DFT results

vdW-DF-cx gives a TaSc2S6(11-23) slab (R-3, #148) an E_vac − E_F of 6.22 eV.
r²SCAN gives Si3CO4 (Cmcm) a modulus of rigidity (G) of 68 GPa and an elastic modulus (E) of 160 GPa.
Experiment gives Hf3N4 (I-43d) a bulk modulus of 227 GPa (powder, compression measurements). GGA-PBEsol predicts that Hf3N4 (trihafnium tetranitride) (Imma, #74) has a compression modulus of 224 GPa.
r²SCAN gives the (101) surface of BaNi2P4 (Cccm) (no spin) a surface energy σ of 0.66 J/m2.
r2SCAN+U gives TiAlO3 (P-1, #2) a V/N of 9.6 Å^3/atom.
r2SCAN+rVV10 gives Ba4RaO5 (P63/mmc, #194) a V/N of 20.6 Å^3/atom.
r2SCAN+U, with HSE06's ε∞ gives NaBa8Cu3As7O32S (P1, #1) a highest zone-centre vibrational frequency including the LO shift of 1174 cm^-1.
r²SCAN gives GaAsSe (Pnma, #62) a modulus of rigidity (G) of 11 GPa and an elastic modulus (E) of 27 GPa.
r²SCAN predicts that TiAlLaBaO6 (P4/nmm, #129) has a V/N of 11.8 Å^3/atom.
r²SCAN predicts that the (001) surface of TiNiCu (I4mm) (no spin) has a surface energy σ of 2.41 J/m2.
r²SCAN gives VLi2F6 (C2/m, #12) a ΔH_f of -3.18 eV atom⁻¹.
r2SCAN+rVV10 predicts that Zr4RbN5 (R-3m, #166) has a V/N of 13.6 Å^3/atom.
HSE06 with spin-orbit coupling gives GaZn2AgTe4 (I-42m, #121) a difference between the direct and fundamental band gaps (HSE06+SOC) of 0.00 eV and a HSE06 band gap reduction due to spin-orbit coupling of 0.27 eV.
r2SCAN+rVV10 gives Ba4Sr12LaAsS16 (P-1) a ΔH_f of -2.42 eV atom⁻¹.
LAK predicts that Mg23Ca24Ba24Si3P46 (Cm, #8) has a theoretical density of 3.26 g/cm^3 and a formation energy ΔE_cp relative to the most competing phases of 29 meV atom⁻¹.
r2SCAN+rVV10 predicts that AgLu2LiTe4 (P-4, #81) has a V/N of 28.2 Å^3/atom.
HSE06 without dispersion (on r2SCAN+U+rVV10's structures) gives MnCo3Ag3O8 (P2/m, #10) (scheme: MBD-FI, parts: layers) an E_exf (HSE06, no dispersion) of -6.6 meV/Å^2.
r2SCAN+U predicts that NiZnBa2O5 (Pmc21, #26) has a compression modulus of 88 GPa.
r2SCAN+rVV10 predicts that Ba4Ga6As12Te (I-43m) has a theoretical density of 5.83 g/cm^3, a formation energy ΔE_cp relative to the most competing phases of 196 meV atom⁻¹ and a cohesive energy of 3.49 eV atom⁻¹.
r²SCAN predicts that Ir4Sc5Si10 (P4/mbm, #127) has a compression modulus of 153 GPa.
r²SCAN gives Ga5CoTi (P4/mbm, #127) a V/N of 15.3 Å^3/atom.
r²SCAN gives an Al2Hf(001) slab (I41/amd, #141) a surface energy σ of 1.73 J/m2.
r²SCAN predicts that InRe3N6 (P31) has a total magnetic moment per atom of 0.00 μ_B/atom.
r²SCAN gives the (0001) surface of La3YIr2 (R-3m) a surface energy σ of 0.32 J/m2.